DFT results

We ran PBE on GaAlP2 (space group P3m1) (remark: without LO-TO splitting) and found that its highest-frequency Γ mode without LO–TO splitting is 425 cm-1.
As measured, KI (Fm-3m) has a highest zone-centre phonon of 101 cm⁻¹ (film, far-infrared transmission). When KI (space group P63/mmc) (under 2 GPa pressure) is calculated with PBE (remark: without LO-TO splitting), the highest-frequency Γ mode without LO–TO splitting is 156 cm-1.
Measurements on Si0.5Ge0.5 (diamond-type random alloy, Fd-3m) find a highest zone-centre phonon of 490 cm⁻¹ (film, 300 K, Raman scattering). We ran PBEsol on SiGe (space group P3m1) (under biaxial strain of +1.6% in the (0001) plane, other dimensions fixed) (remark: without LO-TO splitting) and found that its highest-frequency Γ mode without LO–TO splitting is 461 cm-1.
When CdCo2SnO6 (space group R3) is calculated with PET-OMat-S (machine-learned potential) (remark: without LO-TO splitting), the highest-frequency Γ mode without LO–TO splitting is 609 cm-1.
We ran AM05 on K2MgH4 (space group I4/mmm) (remark: without LO-TO splitting) and found that its highest-frequency Γ mode without LO–TO splitting is 1154 cm-1.
We ran PET-OMAD-S (machine-learned potential) on NbMo2 (space group P-3m1) (under biaxial strain of +2.4% in the (0001) plane) (remark: without LO-TO splitting) and found that its highest-frequency Γ mode without LO–TO splitting is 215 cm-1.
When TaW3CN3 (space group P3m1) is calculated with PET-MAD-S 1.6 (machine-learned potential) (remark: without LO-TO splitting), the highest-frequency Γ mode without LO–TO splitting is 698 cm-1.
When GeSiO4 (space group Cmmm) (under biaxial strain of -2% in the (001) plane) is calculated with rigid-ion Morse (force field) (remark: without LO-TO splitting), the highest-frequency Γ mode without LO–TO splitting is 1042 cm-1.